Simulation summary

crystal; symmetry; case; functional; volume [Å³ per atom]; expt.
CrRbF₃; I4/mcm, #140; -; DFT-PBE; 16.4; -
NaY2CuGe2; Pmc21; -; DFT-PBEsol; 20.2; -
AgTaB₂O₆; R-3, #148; -; DFT-HSE06; 11.6; -
V₂Rb₂HCl₅; Amm2, #38; -; r²SCAN+U+rVV10; 24.6; -
LuCaRbSe₃; P3m1, #156; -; r²SCAN+rVV10; 28.3; -
Mo₂LiS₄F; R-3m, #166; -; r²SCAN+rVV10; 16.2; -
ZnNiMn₆C₂; Fm-3m, #225; -; DFT-r2SCAN; 12.1; -
ordered NiSe₁.₅S₀.₅; P2/m, #10; -; DFT-r2SCAN; 18.0; -
AuLu₃O₄; Cmcm, #63; -; DFT-r2SCAN; 16.1; -
Ir₃ZrB₄; P6₃/m, #176; -; DFT-r2SCAN; 11.0; -
Rb2TcBr6; Fm-3m; -; r²SCAN+rVV10; 31.3; -
Sn₂RbIF₄; C2/m, #12; -; DFT-HSE06; 25.0; -
CaSO4; P42nm; no spin; DFT-r2SCAN; 16.1; CaSO4 (Cmcm): volume = 12.71 Å³/atom (diffraction)
monoclinic WO₂; P2₁/c, #14; -; r²SCAN+U; 11.4; volume = 11.09 Å³/atom (diffraction)
AlCsGeSi₄; P4₂/mmc, #131; -; DFT-r2SCAN; 23.9; -
MnCaGe; P4/nmm, #129; -; r²SCAN+rVV10; 21.1; volume = 21.68 Å³/atom (diffraction)
SnAgF₆; P2₁/c, #14; -; DFT-r2SCAN; 14.1; SnAgF6 (P-1): volume = 14.73 Å³/atom (diffraction)
Bi₃Ba₄NaO₁₂; Im-3m, #229; -; DFT-r2SCAN; 15.7; -
Sb₂Te₃; C2/m, #12; -; r²SCAN+rVV10; 33.3; Sb2Te3 (R-3m): volume = 31.97 Å³/atom (302 K, diffraction)
PtLa₂; Pnma, #62; -; DFT-r2SCAN; 28.9; -
KNbS2; P63/mmc; -; DFT-PBE; 20.4; volume = 19.65 Å³/atom (diffraction)
double perovskite MnNiPr₂O₆; -; -; DFT-r2SCAN; 11.5; -
Y4Ir; Pbcm; -; DFT-r2SCAN; 29.0; -
Fe₂SrO₄; P2₁/m, #11; -; DFT-r2SCAN; 13.0; Fe2SrO4 (P21/c): volume = 14.32 Å³/atom (diffraction)